Computed values

| Crystal | Space group | System | Theory | Volume [Å³/atom] | measured |
|---|---|---|---|---|---|
| zincblende zinc selenide | F-43m | - | SevenNet-0+D3(BJ) (machine-learned potential) | 23 | volume = 22.55 Å³/atom (diffraction) |
| KAgBr2 | P-3m1 | P = 1 GPa | r2SCAN | 28 | - |